DFT results

- BiCd2O6P [No. 9]: r2SCAN E_form -1.80 eV per atom
- Heusler TiFe2Si: PBEsol E_form -0.78 eV per atom
- EuSrBr2F2 [No. 99]: r2SCAN+rVV10 E_form -3.38 eV per atom
- MgO [No. 194]: r2SCAN E_form -2.88 eV per atom [experimental value: MgO (Fm-3m): formation enthalpy -601.6 kJ/mol]
- CsInZr2O6 [C2/m]: r2SCAN+rVV10 E_form -2.96 eV per atom
- AuPt2Mg [No. 10]: r2SCAN E_form -0.44 eV per atom
- cubic Laves phase Al2La [No. 227]: r2SCAN E_form -0.54 eV per atom [experimental value: formation enthalpy -36.1 kcal/mol, or -0.522 eV/atom (298 K)]
- Sn2Ir2Ba [No. 139]: PBE E_form -0.38 eV per atom
- Al5Hf2 [No. 63]: r2SCAN E_form -0.44 eV per atom
- Ca3Ni7Be2 [R-3m]: r2SCAN E_form -0.20 eV per atom
- Bi2Pd3Cs [No. 107]: r2SCAN+rVV10 E_form -0.28 eV per atom
- BiLa4 [No. 87]: r2SCAN+rVV10 E_form -0.43 eV per atom
- Ru2Ac [No. 194]: PBE E_form 0.07 eV per atom
- Rb2ZnO2 [Ibam]: r2SCAN E_form -1.42 eV per atom
- AgNi3Ge [No. 147]: r2SCAN+rVV10 E_form -0.17 eV per atom
- ordered Rb0.5K0.5AlGe [No. 99]: r2SCAN E_form -0.26 eV per atom
- CdCu2I4 [No. 23]: optB86b-vdW E_form -0.29 eV per atom
- TiLaSbO6 [No. 149]: r2SCAN+rVV10 E_form -2.89 eV per atom
- HoSe3 [No. 63]: vdW-DF-cx E_form -1.27 eV per atom
- β1-Mg3Nd: r2SCAN E_form -0.15 eV per atom
- BePt2Ba2I2 [No. 139]: r2SCAN E_form -1.25 eV per atom
- Pt3Na [No. 221]: PBE E_form -0.09 eV per atom
- TcBiPbO7 [No. 147]: r2SCAN+rVV10 E_form -1.31 eV per atom
- rhombohedral TiBaO3: r2SCAN E_form -3.41 eV per atom [experimental value: TiBaO3 (P4mm): formation enthalpy -1660 kJ/mol (298 K, Barin's thermochemical tables)]
- AcAl11GeO17N2 [Cmc21]: r2SCAN E_form -3.03 eV per atom
- Ni2Ga2Si [P3m1]: r2SCAN E_form -0.38 eV per atom
- Ag8Pt23Ge5 [No. 5]: r2SCAN+rVV10 E_form -0.18 eV per atom
- Ti5CN7 [No. 47]: r2SCAN E_form -1.32 eV per atom
- CsPdTe [P21/c]: r2SCAN+rVV10 E_form -0.79 eV per atom
- CuMg2Ca2P3 [No. 194]: r2SCAN+rVV10 E_form -1.07 eV per atom
- Pt5Th4Ba [No. 63]: r2SCAN+rVV10 E_form -1.19 eV per atom
- Li2Zn2(CO3)3 [C2]: r2SCAN E_form -1.73 eV per atom